DFT results

Formula & Symmetry & System & Theory & Remark & Result & observed \\
\hline
Pb$_{2}$Sn$_{4}$Se$_{3}$Te$_{3}$ & P2/m & - & DFT (PBEsol) & - & length of lattice vector a 7.503 Å; length of lattice vector b 4.353 Å; length of lattice vector c 10.70 Å & - \\
Ga2TeSe & - & sheet & SCAN & doubtful & IP 5.7 eV & - \\
Sc$_{6}$AlInN$_{8}$ & P2/m & neutral vacant Sc site (VSc) (site 1 of 4), cell size N$_{atoms}$ = 32 & DFT (PBE) & doubtful: the moment doesn't fit the electron count, so bands are partly filled on this k-mesh & net magnetic moment of the simulation cell (spin only) 0.888 μB; largest on-site spin moment 0.070 μB & - \\
ThBiSe & P4/nmm & Th-site Y (YTh), 1 in every 8 substituted & DFT (PBEsol) & doubtful & density of electronic states g(E) within roughly 0.4 eV on either side of the Fermi level 0.537 states/eV per atom & - \\
demicheleite-(I) (BiSI) & - & I-site Te (TeI), 1 in every 8 substituted & r²SCAN+D3(BJ) & - & net magnetic moment of the simulation cell (spin only) 0.999 μB; largest on-site spin moment 0.448 μB & - \\
CdZn$_{4}$S$_{5}$ & Cm & neutral vacant Zn site (VZn) (site 4 of 4), cell size N$_{atoms}$ = 30 & DFT (PBE) & doubtful: the moment doesn't fit the electron count, so bands are partly filled on this k-mesh & net magnetic moment of the simulation cell (spin only) 0.809 μB; largest on-site spin moment 0.105 μB & - \\
Cd$_{2}$Zn$_{3}$S$_{3}$Se$_{2}$ & R3m & (11$\bar{2}$0) slab, t$_{film}$ = 4.0 Å & revTPSS & doubtful: it includes the strain energy of another functional's geometry & surface formation energy 0.3 J/m2 & - \\
KNaSb$_{2}$O$_{6}$ & R3 & neutral vacant Na site (VNa), relative to the pure elements, supercell of 40 atoms & DFT (PBE) & - & defect formation energy 4.6 eV & - \\
CoPt$_{2}$Ni$_{3}$ & C2/m & - & DFT (PBE) & - & length of lattice vector a 13.55 Å; length of lattice vector b 2.670 Å; length of lattice vector c 4.466 Å; crystal density 13.59 g/cm^3; average nearest-neighbor distance ⟨d$_{NN}$⟩ 2.558 Å; conventional unit-cell parameter β 109.0 deg & - \\
Zr$_{2}$TiPdSi$_{4}$ & Pm & Si-site Ga (GaSi) (site 2 of 4), doped with 25% gallium & r2SCAN meta-GGA & doubtful & length of lattice vector a 5.076 Å; length of lattice vector c 7.105 Å & - \\
LiMgVO$_{4}$ & Cmcm & Li-site Pt (Pt$_{\mathrm{Li}}$), 1 in every 4 substituted & DFT (PBEsol) & - & net magnetic moment of the simulation cell (spin only) 0.996 μB; largest on-site spin moment 0.310 μB & - \\
ZrTiO$_{4}$ & Pmn2$_{1}$ & (100) slab, t$_{film}$ = 5.8 Å & rigid-ion Morse (force field) & - & surface formation energy 0.6 J/m2 & - \\
SiO$_{2}$ & Pna2$_{1}$ & (100) slab, t$_{film}$ = 5.1 Å & HSE06@PBE & - & calculated E$_{gap}$ 7.5 eV & bulk SiO2 (phase not stated): band gap 9.0 eV (indirect) \\
Ti$_{5}$CN$_{4}$ & Immm & (010) slab, t$_{film}$ = 6.4 Å & DFT (PBE) & - & surface formation energy 1.3 J/m2 & - \\
SnO & Pmn2$_{1}$ & 2D sheet, N = 2 layers & r²SCAN+rVV10 & - & E$_{vac}$ − E$_{CBM}$ 3.1 eV & SnO (P4/nmm): electron affinity 3.8 eV (printed film about 4 nm thick, UPS) \\
ScCuSi & P$\bar{6}$2m & (10$\bar{1}$0) slab, t$_{film}$ = 5.5 Å & r2SCAN meta-GGA & doubtful: it includes the strain energy of another functional's geometry & surface formation energy 2.0 J/m2 & - \\
MoWO$_{6}$ & P4mm & - & HSE06@PBE & - & calculated maximum bandgap in the neighbourhood of the Fermi energy 1.775 eV; calculated gap between the highest occupied and lowest unoccupied levels 1.775 eV & - \\
PtPd & I41/amd & (110) surface, 5.6 Å film & PET-OMAD-S (machine-learned potential) & - & surface formation energy 2.1 J/m2 & - \\
MnP-type NiSi & Pnma & - & DFT (PBEsol) & - & V/N 12 Å³/atom & volume 12.10 Å³/atom (diffraction) \\
Ta$_{5}$As$_{4}$ & I4/m & neutral vacant As site (VAs), cell size N$_{atoms}$ = 27 & DFT (PBEsol) & - & average outward displacement of the defect's nearest neighbors 0.005 Å; displacement d$_{max}$ of the most displaced host atom 0.068 Å & - \\
PtPb$_{4}$ & Ccce & - & DFT (PBEsol) & doubtful & density of electronic states g(E) within roughly 0.2 eV on either side of the Fermi level 0.485 states/eV per atom & - \\
Na2CO3 & C2/m & - & DFT (PBEsol) & - & calculated maximum bandgap in the neighbourhood of the Fermi energy 3.712 eV; calculated gap between the highest occupied and lowest unoccupied levels 3.712 eV & - \\
GeTe & - & sheet & r2SCAN meta-GGA & - & calculated E$_{gap}$ 0.9 eV & - \\
α-LiBO$_{2}$ & - & O-site Cl (ClO) (4-fold site), 1 in every 16 substituted & r2SCAN meta-GGA & - & substitution energy E$_{sub}$ 5.0 eV & - \\
Al$_{3}$PAs$_{2}$ & P3m1 & - & PBE+D3 & doubtful: it includes the strain energy of another functional's geometry & ΔE$_{f}$ -0.5 eV/atom & - \\
WSeTe & Pnnm & - & HSE06@PBE & - & calculated E$_{g}$^dir 1.322 eV & - \\
B$_{4}$C$_{2}$TeSe & - & 2D sheet & DFT (PBEsol) & - & length of lattice vector a 2.954 Å; average nearest-neighbor distance ⟨d$_{NN}$⟩ 1.761 Å; geometric thickness (center to center of the outermost atoms) 3.296 Å; average distance d$_{avg}$ from Te to the 3 nearest atoms 2.315 Å; average distance d$_{avg}$ from Se to the 3 nearest atoms 1.989 Å & - \\
Ni2B & I4/mcm & - & SevenNet-0 (machine-learned potential) & - & V/N 9 Å³/atom & volume 8.82 Å³/atom (diffraction) \\
ScInN$_{2}$ & R$\bar{3}$m & (11$\bar{2}$0) slab, t$_{film}$ = 9.8 Å & DFT (PBE) & - & E$_{vac}$ − E$_{CBM}$ 3.7 eV & - \\
ordoñezite (ZnSb$_{2}$O$_{6}$) & - & neutral vacant Zn site (VZn), cell size N$_{atoms}$ = 36 & WC & doubtful: the moment doesn't fit the electron count, so bands are partly filled on this k-mesh & net magnetic moment of the simulation cell (spin only) 1.375 μB; largest on-site spin moment 0.227 μB & - \\
BiSb$_{5}$Te$_{9}$ & Cm & 2D sheet, layer count 1 & PBE+D3(BJ) & - & IP 5.0 eV & - \\
Cu2InGaO4 & P-3m1 & (11-20) surface, 4.7 Å film & DFT (PBEsol) & - & E$_{vac}$ − E$_{CBM}$ 4.3 eV & - \\